Simulation summary

- Th$_{2}$Co$_{17}$ (R$\bar{3}$m), ε_[11$\bar{2}$0] = -3%, uniaxial: CHGNet 0.3.0 (machine-learned potential) V/N 12.7 Å3/atom
- Ga$_{2}$InN$_{3}$ (Immm): PET-MAD-S 1.6 (machine-learned potential) V/N 10.5 Å3/atom
- PbC (R$\bar{3}$m): DFT (LDA) V/N 20.2 Å3/atom
- In$_{3}$Ga$_{2}$Sb$_{5}$ (R3m), ε$_{biax}$ = -1.5% in the (0001) plane: DFT (PBEsol) V/N 31.5 Å3/atom
- NiSi2 (Fm-3m), -2.4% uniaxial strain along [001]: RPBE V/N 13.6 Å3/atom [lab value: unstrained NiSi2 (Fm-3m): volume = 13.17 Å³/atom (diffraction)]
- NaLaVO$_{4}$ (I4mm), ferromagnetic (110) planes stacked antiferromagnetically: DFT (PBE) V/N 12.8 Å3/atom
- Ga2InP2Sb (P3m1): DFT (LDA) V/N 24.2 Å3/atom
- Al3GaN4 (P3m1): DFT (PBE) V/N 10.9 Å3/atom
- ZnBiF6 (R-3), +1.2% uniaxial strain along [0001]: DFT (PBEsol) V/N 16.1 Å3/atom
- ilmenite-type cadmium titanate, ε$_{biax}$ = -1% in the (0001) plane: MACE-MPA-0 (machine-learned potential) V/N 12.1 Å3/atom [lab value: unstrained CdTiO3 (R-3): volume = 11.85 Å³/atom (diffraction)]
- SnSi5C6 (P3m1), -1.5% biaxial strain in the (10-10) plane: GFN1-xTB (tight binding) V/N 11.3 Å3/atom
- TiMo (R$\bar{3}$m), under 3 GPa pressure: SevenNet-0 (machine-learned potential) (remark: doubtful: it relaxed to a cell whose proportions differ from the given one's by over 8%) V/N 16.3 Å3/atom
- 4H-BaMnO3 (P63/mmc), -1.5% biaxial strain in the (11-20) plane: PET-OMat-S (machine-learned potential) (remark: not the ground state) V/N 13.1 Å3/atom [lab value: unstrained BaMnO3 (R-3m): volume = 12.93 Å³/atom (diffraction)]
- InAl2P3 (P3m1), +1% uniaxial strain along [1-100]: LAK V/N 22.8 Å3/atom
- PtPdTe2S2 (P2/m): DFT (r2SCAN) V/N 22.6 Å3/atom
- cubic barium zirconate (Pm$\bar{3}$m), ε$_{biax}$ = +4.5% in the (001) plane: AM05 V/N 15.8 Å3/atom [lab value: unstrained BaZrO3 (Pm-3m): volume = 14.73 Å³/atom (diffraction)]